DFT results

In₄Ni₃Au (P3m1, no. 156) (fixed AuPd₃In₄ cell) was studied in GGA-PBEsol, where its density of states N(E) averaged over approximately EF ± 0.2 eV equals 0.766 states/eV per atom.
B2 PdAl (ε_[110] = +1.6%, uniaxial) was studied in revPBE, where its density of states N(E) averaged over approximately EF ± 0.2 eV equals 0.327 states/eV per atom, its E_strain equals 1.294 meV atom⁻¹ and its uniaxial tensile stress (negative in compression) equals 2.103 GPa.
Within vdW-DF-cx, Pt₃ZrSi₃Ge (Pm, no. 6) ((001) biaxial strain, ε = -1%) is found to have a density of states N(E) averaged over approximately EF ± 0.2 eV of 0.459 states/eV per atom.
Within DFT-LDA, TaNbCN (P-6m2) (-2% biaxial strain in the (0001) plane) is found to have a density of states N(E) averaged over approximately EF ± 0.2 eV of 0.467 states/eV per atom.
As measured, FeNi3 (Pm-3m) at ambient pressure has an ordered moment of 2.75 μB (for Fe, neutron diffraction). awaruite (FeNi₃) (2.5 GPa) was studied in DFT-LDA, where its density of states N(E) averaged over approximately EF ± 0.2 eV equals 0.814 states/eV per atom, its mean Fermi velocity ⟨vF⟩ equals 2.684 10⁵ m/s, its near-EF spin polarization equals -60.33 % and its maximum spin magnetic moment on a single atom equals 2.742 Bohr magnetons.
SnSc₂La₂Si (I4mm, no. 107) ((001) biaxial strain, ε = +0.5%) was studied in GGA-PBE, where its density of states N(E) averaged over approximately EF ± 0.2 eV equals 1.407 states/eV per atom, its E_strain equals 0.499 meV atom⁻¹ and its average in-plane normal stress (+ tensile, − compressive) equals 0.548 GPa.
PdPt (R-3m, no. 166) (fixed FePd cell) was studied in r2SCAN meta-GGA, where its density of states N(E) averaged over approximately EF ± 0.2 eV equals 1.517 states/eV per atom and its mean Fermi velocity ⟨vF⟩ equals 4.042 10⁵ m/s.
GaCsOSe (Pmm2, no. 25) (4 GPa) was studied in GGA-PBE, where its density of states N(E) averaged over approximately EF ± 0.2 eV equals 0.207 states/eV per atom and its mean Fermi velocity ⟨vF⟩ equals 3.586 10⁵ m/s.
CoNbSi₂ (P4/mmm, no. 123) was studied in GGA-PBE, where its density of states N(E) averaged over approximately EF ± 0.2 eV equals 0.695 states/eV per atom and its mean Fermi velocity ⟨vF⟩ equals 2.606 10⁵ m/s.
Within r2SCAN meta-GGA, Cu₂Cd (I4/mmm, no. 139) is found to have a density of states N(E) averaged over approximately EF ± 0.2 eV of 0.275 states/eV per atom and a mean Fermi velocity ⟨vF⟩ of 11.54 10⁵ m/s.
Within GGA-PBEsol, KRbMn2O3 (R-3m) (remark: not the ground state) is found to have a density of states N(E) averaged over approximately EF ± 0.2 eV of 0.527 states/eV per atom, a near-EF spin polarization of -11.04 % and a maximum spin magnetic moment on a single atom of 3.609 Bohr magnetons.
Within PBE+D3(BJ), CuBrI (P-4m2, no. 115) is found to have a density of states N(E) averaged over approximately EF ± 0.2 eV of 1.091 states/eV per atom, a Hill-averaged shear modulus GH of 7.16 GPa, a Young's modulus E in the Hill approximation of 19.31 GPa, an elastic stiffness coefficient c11 of 37.63 GPa, an elastic stiffness coefficient c12 of 14.25 GPa and an elastic stiffness coefficient c13 of 16.37 GPa.
Within DFT-LDA, HgPt₃ (Pm-3m, no. 221) is found to have a density of states N(E) averaged over approximately EF ± 0.2 eV of 0.936 states/eV per atom and a mean Fermi velocity ⟨vF⟩ of 4.036 10⁵ m/s.
Within revPBE, Al₂Cu₃Rh₃ (R-3m, no. 166) is found to have a density of states N(E) averaged over approximately EF ± 0.2 eV of 0.726 states/eV per atom.
Ti₃ZrSi₄ (Pmm2, no. 25) (5 GPa) was studied in GGA-PBE, where its density of states N(E) averaged over approximately EF ± 0.2 eV equals 0.556 states/eV per atom.
Within rSCAN, a two-dimensional crystal of GaCuSeTe is found to have a density of states N(E) averaged over approximately EF ± 0.2 eV of 0.501 states/eV per atom.
Within GGA-PBEsol, Ru₃NbTi₂ (P4/mmm, no. 123) is found to have a density of states N(E) averaged over approximately EF ± 0.2 eV of 0.560 states/eV per atom, a ħω_p (directional average) of 4.068 eV, an in-plane Drude plasma frequency of 4.538 eV, a Drude plasma energy ħω_p along the c axis of 2.907 eV, a directionally averaged resistivity–mean free path product of 14.35 10⁻¹⁶ Ω m² and a ρ0λ within the basal plane of 11.83 10⁻¹⁶ Ω m².
Al₄NiCo (R-3m, no. 166) was studied in GGA-PBE, where its density of states N(E) averaged over approximately EF ± 0.2 eV equals 0.537 states/eV per atom.
SiGe₂C (P-4m2, no. 115) (ε_[100] = +0.5%, uniaxial) was studied in SCAN, where its density of states N(E) averaged over approximately EF ± 0.2 eV equals 0.050 states/eV per atom.
Within GGA-PBEsol, InBC (P-6m2, no. 187) is found to have a density of states N(E) averaged over approximately EF ± 0.2 eV of 0.241 states/eV per atom and a mean Fermi velocity ⟨vF⟩ of 7.620 10⁵ m/s.
Within LAK, HfPb4Ge5 (I-4) is found to have a density of states N(E) averaged over approximately EF ± 0.2 eV of 0.136 states/eV per atom.
Within DFT-LDA, hcp Ti ((0001) biaxial strain, ε = +1.5%) is found to have a density of states N(E) averaged over approximately EF ± 0.2 eV of 1.092 states/eV per atom, a mean Fermi velocity ⟨vF⟩ of 2.661 10⁵ m/s, an E_strain of 3.967 meV atom⁻¹ and an average in-plane normal stress (+ tensile, − compressive) of 2.990 GPa.
AlCNi₃ (Pm-3m, no. 221) (ε_[110] = +4.5%, uniaxial) was studied in DFT-LDA, where its density of states N(E) averaged over approximately EF ± 0.2 eV equals 0.433 states/eV per atom.
Bi2Te3-type In₂Te₃ (R-3m, no. 166) was studied in PBEsol+D3(BJ), where its density of states N(E) averaged over approximately EF ± 0.2 eV equals 0.281 states/eV per atom.